First-principles data

F1 O4 P1 W1 (space group C2/c) (at 600 K) was studied in r2SCAN+U, where its lattice thermal conductivity (a) equals 2.0 W/(m K), its lattice thermal conductivity (b) equals 1.5 W/(m K) and its lattice thermal conductivity (c) equals 2.0 W/(m K).
Nb2 Ni1 O6 (space group Pbcn) (at 600 K) was studied in r2SCAN+U, where its lattice thermal conductivity (a) equals 3.1 W/(m K), its lattice thermal conductivity (b) equals 3.1 W/(m K) and its lattice thermal conductivity (c) equals 4.5 W/(m K).
Within r²SCAN, Al1 Cu1 Ge1 S4 (space group I4̄) (at 600 K) is found to have a lattice thermal conductivity of 4.1 W/(m K), an isotopically pure lattice thermal conductivity of 4.1 W/(m K), a lattice thermal conductivity in 100 nm grains of 2.4 W/(m K), a lattice thermal diffusivity of 2.1 mm²/s, an isochoric heat capacity of 1.99 MJ/(m³ K) and a heat capacity weighted anharmonic linewidth percent of frequency of 3.9.
F7 Nb1 Sr1 (space group P2₁/m) (at 300 K) was studied in r²SCAN, where its lattice thermal conductivity equals 1.2 W/(m K), its isotopically pure lattice thermal conductivity equals 1.2 W/(m K), its lattice thermal conductivity in 100 nm grains equals 1.1 W/(m K), its lattice thermal diffusivity equals 0.45 mm²/s, its isochoric heat capacity equals 2.62 MJ/(m³ K) and its heat capacity weighted anharmonic linewidth percent of frequency equals 5.4.
Within r2SCAN+U, Mn2TiO6 (space group P-31m) (at 600 K) is found to have a lattice thermal conductivity of 7.2 W/(m K), an isotopically pure lattice thermal conductivity of 7.3 W/(m K), a lattice thermal conductivity in 100 nm grains of 5.7 W/(m K), a lattice thermal diffusivity of 1.8 mm²/s, an isochoric heat capacity of 3.96 MJ/(m³ K) and a heat capacity weighted anharmonic linewidth percent of frequency of 2.8.
Within r²SCAN, SrLa2HfO6 (space group R3) (at 600 K) is found to have a lattice thermal conductivity of 2.4 W/(m K), an isotopically pure lattice thermal conductivity of 2.4 W/(m K), a lattice thermal conductivity in 100 nm grains of 1.9 W/(m K), a lattice thermal diffusivity of 0.99 mm²/s, an isochoric heat capacity of 2.48 MJ/(m³ K) and a heat capacity weighted anharmonic linewidth percent of frequency of 6.6.
Within r2SCAN+rVV10, CsTmSiS4 (space group P212121) (at 300 K) is found to have a lattice thermal conductivity (a) of 1.0 W/(m K), a lattice thermal conductivity (b) of 1.5 W/(m K) and a lattice thermal conductivity (c) of 0.49 W/(m K).
Al2 O7 Rb2 Sb2 (space group P3̄m1) (at 300 K) was studied in r²SCAN, where its lattice thermal conductivity (a) equals 3.8 W/(m K), its lattice thermal conductivity (b) equals 3.8 W/(m K) and its lattice thermal conductivity (c) equals 1.6 W/(m K).
La2 Ni1 O4 (space group P4₂/ncm) (at 300 K) was studied in r2SCAN+U, where its lattice thermal conductivity (a) equals 2.8 W/(m K), its lattice thermal conductivity (b) equals 2.8 W/(m K) and its lattice thermal conductivity (c) equals 2.9 W/(m K).
F1 Fe1 O1 (space group P4₂/m) (at 300 K) was studied in r2SCAN+U, where its lattice thermal conductivity (a) equals 6.4 W/(m K), its lattice thermal conductivity (b) equals 6.4 W/(m K) and its lattice thermal conductivity (c) equals 11 W/(m K).
Within r²SCAN, B6 Ba7 Ge1 O18 (space group R3̄) (at 600 K) is found to have a lattice thermal conductivity of 0.86 W/(m K), an isotopically pure lattice thermal conductivity of 0.86 W/(m K), a lattice thermal conductivity in 100 nm grains of 0.81 W/(m K), a lattice thermal diffusivity of 0.34 mm²/s, an isochoric heat capacity of 2.49 MJ/(m³ K) and a heat capacity weighted anharmonic linewidth percent of frequency of 6.6.
Within r2SCAN+rVV10, Ag1 Al1 P2 S6 (space group C2) (at 300 K) is found to have a lattice thermal conductivity of 1.3 W/(m K), an isotopically pure lattice thermal conductivity of 1.3 W/(m K), a lattice thermal conductivity in 100 nm grains of 1.0 W/(m K), a lattice thermal diffusivity of 0.72 mm²/s, an isochoric heat capacity of 1.74 MJ/(m³ K) and a heat capacity weighted anharmonic linewidth percent of frequency of 6.1.
Within r2SCAN+rVV10, CuInSiSe4 (space group I-4) (at 600 K) is found to have a lattice thermal conductivity (a) of 2.0 W/(m K), a lattice thermal conductivity (b) of 2.0 W/(m K) and a lattice thermal conductivity (c) of 2.8 W/(m K).
Experimentally, PdSe2 (Pbca) has a thermal conductivity of 25.35 W/(m K) (nanostructure, 7.2 nm, in the basal plane, 295 K, micro-Raman thermometry). orthorhombic PdSe2 (space group Pbca) (at 300 K) was studied in r2SCAN+rVV10, where its lattice thermal conductivity equals 9.1 W/(m K), its isotopically pure lattice thermal conductivity equals 9.4 W/(m K), its lattice thermal conductivity in 100 nm grains equals 5.7 W/(m K), its lattice thermal diffusivity equals 5.1 mm²/s, its isochoric heat capacity equals 1.79 MJ/(m³ K) and its heat capacity weighted anharmonic linewidth percent of frequency equals 0.81.
Within r2SCAN+rVV10, Al1 P1 Se4 (space group I222) (at 300 K) is found to have a lattice thermal conductivity (a) of 8.3 W/(m K), a lattice thermal conductivity (b) of 0.55 W/(m K) and a lattice thermal conductivity (c) of 0.78 W/(m K).
Within r²SCAN, F3 Na1 O8 Pr2 S2 (space group C2/c) (at 300 K) is found to have a lattice thermal conductivity (a) of 1.4 W/(m K), a lattice thermal conductivity (b) of 1.7 W/(m K) and a lattice thermal conductivity (c) of 2.0 W/(m K).
Within r2SCAN+rVV10, Ga1 Sb3 Sn1 Zn1 (space group Imm2) (at 600 K) is found to have a lattice thermal conductivity (a) of 6.3 W/(m K), a lattice thermal conductivity (b) of 6.0 W/(m K) and a lattice thermal conductivity (c) of 3.9 W/(m K).
Within r²SCAN, NaSr4B3N6 (space group Im-3m) (at 300 K) is found to have a lattice thermal conductivity of 3.8 W/(m K), an isotopically pure lattice thermal conductivity of 3.9 W/(m K), a lattice thermal conductivity in 100 nm grains of 3.0 W/(m K), a lattice thermal diffusivity of 1.9 mm²/s, an isochoric heat capacity of 2.02 MJ/(m³ K) and a heat capacity weighted anharmonic linewidth percent of frequency of 3.6.
fergusonite YNbO4 (space group C2/c) (at 300 K) was studied in r²SCAN, where its lattice thermal conductivity (a) equals 5.5 W/(m K), its lattice thermal conductivity (b) equals 4.0 W/(m K) and its lattice thermal conductivity (c) equals 5.5 W/(m K).
BiHfIrO6 (space group P-31c) (at 300 K) was studied in r²SCAN, where its lattice thermal conductivity equals 2.2 W/(m K), its isotopically pure lattice thermal conductivity equals 2.2 W/(m K), its lattice thermal conductivity in 100 nm grains equals 1.8 W/(m K), its lattice thermal diffusivity equals 0.90 mm²/s, its isochoric heat capacity equals 2.47 MJ/(m³ K) and its heat capacity weighted anharmonic linewidth percent of frequency equals 2.8.
ordered CrSe₁.₅S₀.₅ (space group P3m1) (at 600 K) was studied in r2SCAN+rVV10, where its lattice thermal conductivity (a) equals 19 W/(m K), its lattice thermal conductivity (b) equals 19 W/(m K) and its lattice thermal conductivity (c) equals 0.71 W/(m K).
Within r2SCAN+U, CoSi(BO3)2 (space group R-3) (at 300 K) is found to have a lattice thermal conductivity of 21 W/(m K), an isotopically pure lattice thermal conductivity of 21 W/(m K), a lattice thermal conductivity in 100 nm grains of 13 W/(m K), a lattice thermal diffusivity of 7.3 mm²/s, an isochoric heat capacity of 2.85 MJ/(m³ K) and a heat capacity weighted anharmonic linewidth percent of frequency of 0.79.
Within r²SCAN, As3 Mg2 P1 Si2 (space group C2) (at 300 K) is found to have a lattice thermal conductivity (a) of 18 W/(m K), a lattice thermal conductivity (b) of 17 W/(m K) and a lattice thermal conductivity (c) of 18 W/(m K).
Within r2SCAN+U, spessartine (Mn₃Al₂Si₃O₁₂) (at 600 K) is found to have a lattice thermal conductivity of 3.0 W/(m K), an isotopically pure lattice thermal conductivity of 3.0 W/(m K), a lattice thermal conductivity in 100 nm grains of 2.8 W/(m K), a lattice thermal diffusivity of 0.81 mm²/s, an isochoric heat capacity of 3.73 MJ/(m³ K) and a heat capacity weighted anharmonic linewidth percent of frequency of 5.1.
Within r2SCAN+rVV10, WMoSe4 (space group P-3m1) (at 300 K) is found to have a lattice thermal conductivity of 35 W/(m K), an isotopically pure lattice thermal conductivity of 38 W/(m K), a lattice thermal conductivity in 100 nm grains of 15 W/(m K), a lattice thermal diffusivity of 19 mm²/s, an isochoric heat capacity of 1.85 MJ/(m³ K) and a heat capacity weighted anharmonic linewidth percent of frequency of 0.25.
Ba2 N2 O12 Si6 Sr1 (space group P3̄) (at 300 K) was studied in r²SCAN, where its lattice thermal conductivity equals 2.9 W/(m K), its isotopically pure lattice thermal conductivity equals 2.9 W/(m K), its lattice thermal conductivity in 100 nm grains equals 2.3 W/(m K), its lattice thermal diffusivity equals 1.4 mm²/s, its isochoric heat capacity equals 2.01 MJ/(m³ K) and its heat capacity weighted anharmonic linewidth percent of frequency equals 1.8.
Within r²SCAN, Ag1 F6 Si1 (space group P1̄) (at 300 K) is found to have a lattice thermal conductivity (a) of 3.8 W/(m K), a lattice thermal conductivity (b) of 2.6 W/(m K) and a lattice thermal conductivity (c) of 4.3 W/(m K).
low-BaSi₂O₅ (at 600 K) was studied in r²SCAN, where its lattice thermal conductivity (a) equals 0.95 W/(m K), its lattice thermal conductivity (b) equals 1.9 W/(m K) and its lattice thermal conductivity (c) equals 1.9 W/(m K).
CdSeO3 (space group Pnma) (at 300 K) was studied in r²SCAN, where its lattice thermal conductivity equals 3.8 W/(m K), its isotopically pure lattice thermal conductivity equals 3.9 W/(m K), its lattice thermal conductivity in 100 nm grains equals 2.9 W/(m K), its lattice thermal diffusivity equals 1.6 mm²/s, its isochoric heat capacity equals 2.41 MJ/(m³ K) and its heat capacity weighted anharmonic linewidth percent of frequency equals 3.3.
Within r²SCAN, Ga1 Mn1 S7 Sm3 (space group P6₃) (at 600 K) is found to have a lattice thermal conductivity (a) of 0.87 W/(m K), a lattice thermal conductivity (b) of 0.87 W/(m K) and a lattice thermal conductivity (c) of 1.3 W/(m K).
Within r²SCAN, SbBO4 (space group I41/amd) (at 600 K) is found to have a lattice thermal conductivity of 11 W/(m K), an isotopically pure lattice thermal conductivity of 11 W/(m K), a lattice thermal conductivity in 100 nm grains of 7.8 W/(m K), a lattice thermal diffusivity of 2.7 mm²/s, an isochoric heat capacity of 3.94 MJ/(m³ K) and a heat capacity weighted anharmonic linewidth percent of frequency of 2.3.
Ti3Si (space group P42/n) (at 300 K) was studied in r²SCAN (remark: metallic, and in good metals electrons carry most of the heat; the lattice part leaves out scattering by electrons, so may be too high), where its lattice thermal conductivity equals 8.5 W/(m K), its isotopically pure lattice thermal conductivity equals 8.7 W/(m K), its lattice thermal conductivity in 100 nm grains equals 4.9 W/(m K), its lattice thermal diffusivity equals 3.8 mm²/s, its isochoric heat capacity equals 2.26 MJ/(m³ K) and its heat capacity weighted anharmonic linewidth percent of frequency equals 0.60.